DFT results

Task: estimate the Tersoff (force field) result for GeSi2 (P3m1, no. 156) (under uniaxial strain of +2% in the [0001] direction).
Answer: E_strain 4.217 meV atom⁻¹ and applied uniaxial stress (σ > 0 for tension) 3.230 GPa

Q: What does GGA-PBEsol give for Hf2Zr5N7 (C2/m) (-2.4% biaxial strain in the (010) plane)?
A: The largest N–ligand distance in the first coordination shell is 2.289 Å and the εzz (z normal to the (010) plane) is 1.789 %.

Task: estimate the r²SCAN result for HfMoN2 (P-3m1, no. 164) (8% unlike-species pairs, P-3m1 ordering).
Answer: mass density 11.46 g/cm^3, nearest-neighbor distance averaged over all atoms 2.221 Å, lattice parameter along the a axis 2.987 Å and length of lattice vector c 17.02 Å

Q: What does PBE+D3(BJ) give for monoclinic NaOH (P21/m, no. 11)?
A: The calculated Eg^dir is 2.883 eV.

Q: What does GGA-PBEsol give for NaNO3 (R3m, no. 160)?
A: The V/N is 12.1 Å³/atom.
In experiments on NaNO3 (R-3c), the volume is 12.50 Å³/atom (diffraction).

Task: estimate the PBE+rVV10L result for Fe (I4/mmm).
Answer: net magnetization 0.00 μ_B/atom
Measurements on Fe (bct, I4/mmm) find a saturation moment per atom of 2.2 μB (40 K, 0.8 nm film on MgO(001), Au capped, polarised neutron reflection).

Q: What does MACE-MPA-0+D3(BJ) (machine-learned potential) give for Zn2PI (P3m1, no. 156)?
A: The bulk modulus B is 39 GPa.

Q: What does GGA-PBE give for TlGaBi2 (P4/mmm, no. 123) (under uniaxial strain of +1.6% in the [100] direction) (remark: doubtful)?
A: The mean magnitude of the group velocity on the Fermi surface is 6.096 10⁵ m/s and the E_strain is 0.470 meV atom⁻¹.

Q: What does rev-vdW-DF2 give for Sn2MgO3 (P4/nmm) (-1.5% biaxial strain in the (001) plane)?
A: The lattice parameter along the a axis is 3.857 Å, the length of lattice vector c is 13.99 Å, the mass density is 4.942 g/cm^3, the nearest-neighbor distance averaged over all atoms is 2.148 Å, the smallest first-neighbour distance of magnesium is 1.943 Å and the largest Mg–ligand distance in the first coordination shell is 1.943 Å.

Task: estimate the GGA-PBEsol result for Li2NbBiO6 (R3, no. 146).
Answer: ΔEf -1.92 eV atom⁻¹

Q: What does r²SCAN give for ZrW2TiSi4 (Pmm2, no. 25) (+1% (100) biaxial strain)?
A: The density of states within about 0.2 eV of the Fermi energy is 0.391 states/eV per atom.

Q: What does GGA-PBE give for PtNiSi2 (Pmc21) (-1.5% biaxial strain in the (100) plane)?
A: The V/N is 13.6 Å³/atom.